{"compound": "Ga₂PAs", "space_group": "Cm, #8", "system": "using the In₂PAs cell parameters", "method": "DFT (PBEsol)", "calculated energy gap [eV]": 0.0, "expt.": "unstrained GaP0.5As0.5 (alloy, F-43m): band gap = 2.05 eV"}
{"compound": "HfAsI", "space_group": "P3m1", "system": "-1% biaxial strain in the (0001) plane", "method": "HSE06 hybrid DFT", "calculated energy gap [eV]": 1.9}
{"compound": "rock salt CsF", "space_group": "Fm3̄m, #225", "method": "HSE06@PBE", "calculated energy gap [eV]": 7.5, "expt.": "band gap = 9.9 eV"}
{"compound": "Sr3Nb2S7", "space_group": "C2/m", "system": "at 1.5 GPa", "method": "r2SCAN meta-GGA", "calculated energy gap [eV]": 0.0}
{"compound": "Ba₂SnTiO₆", "space_group": "P4/mmm, #123", "system": "under biaxial strain of +0.8% in the (001) plane", "method": "DFT (PBE)", "calculated energy gap [eV]": 2.0}
{"compound": "WMoO₆", "space_group": "Pm, #6", "system": "under biaxial strain of -1% in the (001) plane", "method": "PBE0@PBE", "calculated energy gap [eV]": 3.5}
{"compound": "BN", "space_group": "Fmm2, #42", "system": "under biaxial strain of -2.4% in the (010) plane", "method": "rev-vdW-DF2", "calculated energy gap [eV]": 3.5, "expt.": "unstrained BN (phase not stated): band gap = 5.9 eV (298 K)"}
{"compound": "SnGe₉Si₂", "space_group": "P3m1, #156", "system": "(0001)-plane biaxial strain: +2.4%, cell clamped out of plane", "method": "GFN1-xTB (tight binding)", "calculated energy gap [eV]": 0.0}
{"compound": "BaSrTi₂O₆", "space_group": "P4/mmm, #123", "system": "P4/mmm chemical order, 33% hetero-pairs", "method": "DFT (PBEsol)", "calculated energy gap [eV]": 1.8, "expt.": "Ba0.5Sr0.5TiO3 (alloy, Pm-3m): optical gap = 3.05 eV (film, spin-coated at 5500 rpm on Si(100), annealed 850 C, reflectance Tauc plot)"}
{"compound": "W₃MoS₈", "space_group": "P6̄m2, #187", "system": "-1.2% axial strain in the [0001] direction", "method": "B3LYP", "calculated energy gap [eV]": 1.8, "expt.": "Mo0.25W0.75S2 (alloy, P63/mmc): band gap = 2.27 eV (1 layer, 300 K, scanning tunnelling spectroscopy)"}
{"compound": "LaYH₆O₆", "space_group": "P6̄, #174", "system": "under biaxial strain of +1.2% in the (0001) plane", "method": "MS2", "calculated energy gap [eV]": 4.0}
{"compound": "Ni₆GeSi₅", "space_group": "Pmm2, #25", "method": "AM05", "calculated energy gap [eV]": 0.0}
{"compound": "In₄Al₂As₃Sb₃", "space_group": "Cm, #8", "method": "r2SCAN meta-GGA", "calculated energy gap [eV]": 0.2}
{"compound": "CdZnO₂", "space_group": "P4mm, #99", "system": "using the CdSnO₂ cell parameters", "method": "vdW-DF-C09", "remark": "doubtful: it relaxed to a cell whose proportions differ from the given one's by over 8%", "calculated energy gap [eV]": 0.0}
{"compound": "Sc₁₂MnCoTe₄", "space_group": "P6̄2m, #189", "system": "under biaxial strain of +1.5% in the (0001) plane", "method": "DFT (PBEsol)", "calculated energy gap [eV]": 0.0}
{"compound": "InGaP2", "space_group": "P3m1", "method": "DFT-LDA", "calculated energy gap [eV]": 0.5, "expt.": "InGaP2 (phase not stated): band gap = 1.86 eV (lattice-matched to GaAs; varies with ordering)"}
{"compound": "GaAlN2", "space_group": "P4/mmm", "method": "GW (G₀W₀@PBE)", "calculated energy gap [eV]": 1.9}
{"compound": "Zn₂SSe", "space_group": "P3m1, #156", "system": "under biaxial strain of +2% in the (0001) plane", "method": "DFT-LDA", "calculated energy gap [eV]": 1.3}
{"compound": "cubic perovskite CaTiO₃", "method": "GW (G₀W₀@PBE)", "calculated energy gap [eV]": 3.4, "expt.": "CaTiO3 (Pnma): band gap = 3.62 eV"}
{"compound": "YMoSe₃", "space_group": "P3m1, #156", "method": "DFT-LDA", "calculated energy gap [eV]": 0.0}
{"compound": "SbSi2TaO8", "space_group": "I-4m2", "method": "DFT (PBE)", "calculated energy gap [eV]": 1.0}
{"compound": "ScTi₃N₄", "space_group": "Pm3̄m, #221", "method": "DFT-LDA", "calculated energy gap [eV]": 0.0}
{"compound": "Al4TeSe2S", "space_group": "P3m1", "method": "PBE+D3(BJ)", "calculated energy gap [eV]": 0.7}
{"compound": "PbSiP₂", "space_group": "R3m, #160", "system": "at 2 gigapascals", "method": "WC", "calculated energy gap [eV]": 0.0}
{"compound": "TaW3Se8", "space_group": "Pmm2", "method": "PBE+D3(BJ)", "calculated energy gap [eV]": 0.0}
{"compound": "CoCu₃Al₃", "space_group": "R3m, #160", "system": "under biaxial strain of +1.2% in the (0001) plane", "method": "DFT-LDA", "calculated energy gap [eV]": 0.0}
{"compound": "CuInAsCl", "space_group": "R3m, #160", "method": "HSE06 hybrid DFT", "calculated energy gap [eV]": 1.2}
{"compound": "BaPbCl6", "space_group": "R-3m", "method": "SCAN", "calculated energy gap [eV]": 0.7}
{"compound": "In2GaAlO6", "space_group": "R3", "method": "RPBE", "calculated energy gap [eV]": 1.8}
{"compound": "HgZnSSe", "space_group": "P3m1, #156", "system": "under biaxial strain of -3.6% in the (101̄0) plane", "method": "PBE0", "remark": "doubtful: the step to a band edge, which was taken from another method's bands, may not hold here", "calculated energy gap [eV]": 1.2}
{"compound": "fluorite TiO₂", "method": "r2SCAN meta-GGA", "calculated energy gap [eV]": 1.5, "expt.": "TiO2 (anatase, I41/amd): band gap = 3.2 eV"}
{"compound": "Al₄PSbAs₂", "space_group": "I4̄, #82", "system": "under biaxial strain of +2.4% in the (001) plane", "method": "GW (G₀W₀@PBE)", "calculated energy gap [eV]": 1.5}